Simulation summary

formula; space group; case; method; remark; largest spin moment on one atom [μB]; experiment
TiVO4; Imm2; (010) surface, 9.4 Å film; GGA-PBEsol; -; 0.926; -
Fe2TlSnO6; R3; As substituting for Sn, 1 in 4; vdW-DF; -; 3.727; -
MgMnBi2S4Br2; C2/m, No. 12; -; r2SCAN+rVV10; not the ground state; 4.451; -
AgMn2AsTe4; I-42m; -; optB86b-vdW; not the ground state; 4.074; -
La4LuScO9; Cm, No. 8; Cl replacing O (site 1 of 9), 1 out of 18; HSE12s; doubtful: the result may have an error that comes from the set-up or the analysis; 0.090; -
CaSc2MoO6; R3, No. 146; -; AK13; -; 1.840; -
strontium oxyorthosilicate (Sr3SiO5); I4/mcm, No. 140; La replacing Sr (10-fold site), 1 out of 12; r²SCAN; -; 0.229; -
ScCr2AlS6; R3, No. 146; -; LDA; -; 2.667; -
BaCoSO; P2_1/m, No. 11; -; GGA-PBEsol; -; 1.728; BaCoSO (orthorhombic, BaZnSO type, Cmcm): ordered moment = 2.75 μB (for Co, neutron powder diffraction)
potassium manganese trifluoride (KMnF3); I4/mcm, No. 140; -; AM05; -; 4.506; KMnF3 (Pnma): ordered moment = 4.8 μB (for Mn, 10 K, neutron powder diffraction)
Mg2SiO4; P-3m1; Ta substituting for Mg (site 1 of 2), 1 in 8; GGA-PBEsol; doubtful: two programs disagree under PBEsol; 1.463; -
Rh4Ni5; I4/mmm; (100) surface, 15.5 Å film; HSE06; -; 1.250; -